Q: What does HSE06 give for cubic SrTiO3 (Pm-3m) (+3% uniaxial strain along [001])?
A: The computed minimum direct band gap is 3.579 eV.
Experiment gives unstrained SrTiO3 (cubic perovskite, Pm-3m) a smallest direct gap of 3.75 eV (Γ-Γ).

Task: estimate the HSE06@PBE result for K5AuAs2 (P63/mmc) (-0.8% biaxial strain in the (10-10) plane).
Answer: computed minimum direct band gap 1.112 eV

Task: estimate the HSEsol result for NaH6SeO6F (R3).
Answer: computed minimum direct band gap 5.329 eV

Task: estimate the GFN1-xTB (tight binding) result for SnSi5Ge6 (Pmm2) (+0.75% uniaxial strain along [010]).
Answer: computed minimum direct band gap 0.265 eV

Task: estimate the GGA-PBE result for CaC2-I.
Answer: computed minimum direct band gap 2.389 eV

Task: estimate the HSE06@PBE result for SnHfGe2O8 (Cmm2).
Answer: computed minimum direct band gap 3.602 eV

Q: What does HSE06 give for a 2D sheet of HfSe2?
A: The computed minimum direct band gap is 2.297 eV.

Task: estimate the GGA-PBE result for ScGaO3 (R3c) (uniaxially strained by -0.8% along [11-20]).
Answer: computed minimum direct band gap 3.600 eV

Task: estimate the PBE0@PBE result for SnGe3S4 (Pm).
Answer: computed minimum direct band gap 2.483 eV
In experiments on Ge0.75Sn0.25S (Pnma), the smallest direct gap is 1.43 eV (nanostructure, diffuse reflectance).

Task: estimate the GGA-PBE result for BaPbTi2O6 (Imm2) (-1.5% biaxial strain in the (001) plane, other dimensions held).
Answer: computed minimum direct band gap 2.530 eV

Q: What does r²SCAN give for Ga2Sc2YN5 (Imm2) (uniaxially strained by +1.6% along [001])?
A: The computed minimum direct band gap is 1.405 eV.

Task: estimate the PBE+D3(BJ) result for WS2 (P6_3/mmc) ((0001) biaxial strain, ε∥ = +4.5%, ε⊥ = 0).
Answer: computed minimum direct band gap 1.338 eV
As measured, WS2 (P63/mmc) has a smallest direct gap of 1.97 eV (roughly, as the A exciton's energy, at an unstated temperature, by spectroscopic ellipsometry, on exfoliated multilayer flakes).

Task: estimate the GW (G₀W₀@PBE) result for ordered Mg0.5Zn0.5O (P3m1).
Answer: computed minimum direct band gap 3.445 eV
Measurements on Mg0.5Zn0.5O (alloy, P63mc) find a band gap of 4.5 eV (film).

Q: What does GW (G₀W₀@PBEsol) give for β-GaS (P6_3/mmc)?
A: The computed minimum direct band gap is 2.728 eV.
Experiment gives it a smallest direct gap of 2.92 eV (modulated reflectance at room temperature).

Task: estimate the mBJ result for TiO2 (P3221).
Answer: computed minimum direct band gap 4.335 eV
Experimentally, TiO2 (anatase, I41/amd) has a smallest direct gap of 3.5 eV.

Q: What does r²SCAN+D3(BJ) give for ordered W0.5Mo0.5SSe (Cm) ((100) biaxial strain, ε∥ = +1.5%, ε⊥ = 0)?
A: The computed minimum direct band gap is 1.426 eV.
As measured, W0.5Mo0.5SSe (alloy, P63/mmc) has an optical gap of 1.74 eV (nanostructure, UV-Vis absorbance).